- ordered Mg$_{0.75}$Cd$_{0.25}$S (P-43m), tellurium on the sulfur site, sublattice concentration 1/16: r2SCAN+D3(BJ) computed widest gap near the Fermi level 2.840 eV, computed gap between filled and empty levels 2.840 eV
- MgSiO$_{3}$ ilmenite, lead on the magnesium site, sublattice concentration 1/8: r2SCAN+rVV10 computed widest gap near the Fermi level 4.709 eV, computed gap between filled and empty levels 4.709 eV; vs measured: undoped MgSiO3 (enstatite, Pbca): band gap 8.8 eV (300 K, normal-incidence specular reflectance)
- Sn$_{2}$PtS$_{5}$Se, neutral tin vacancy (next to 6 S) in a sheet, 27 atoms/cell: hybrid DFT (HSE06) computed widest gap near the Fermi level 1.720 eV, computed gap between filled and empty levels 1.720 eV
- NbGaF$_{6}$ (R-3), vanadium on the niobium site, sublattice concentration 1/4: DFT (r2SCAN) computed widest gap near the Fermi level 1.948 eV, computed gap between filled and empty levels 1.298 eV
- BaTiO$_{3}$ (Amm2): HISS computed widest gap near the Fermi level 4.573 eV, computed gap between filled and empty levels 4.573 eV; vs measured: BaTiO3 (P4mm): band gap 3.3 eV (n-type)
- InGaZnO4 (R3m): r2SCAN0 computed widest gap near the Fermi level 4.213 eV, computed gap between filled and empty levels 4.213 eV; vs measured: InGaZnO4 (R-3m): band gap 3.27 eV (powder, optical gap)
- CrSbS$_{3}$ (Pnma): hybrid DFT (HSE06) computed widest gap near the Fermi level 1.755 eV, computed gap between filled and empty levels 1.755 eV, largest spin moment on one atom 2.976 μB; vs measured: band gap 0.9 eV (resistivity against temperature), ordered moment 2.37 μB (for Cr, neutron powder diffraction)
- Al7P2As5 (I-4m2), neutral P interstitial, 70-atom cell: hybrid DFT (HSE06) computed widest gap near the Fermi level 1.137 eV, computed gap between filled and empty levels 1.137 eV, net spin moment of the cell 1 μB, largest spin moment on one atom 0.284 μB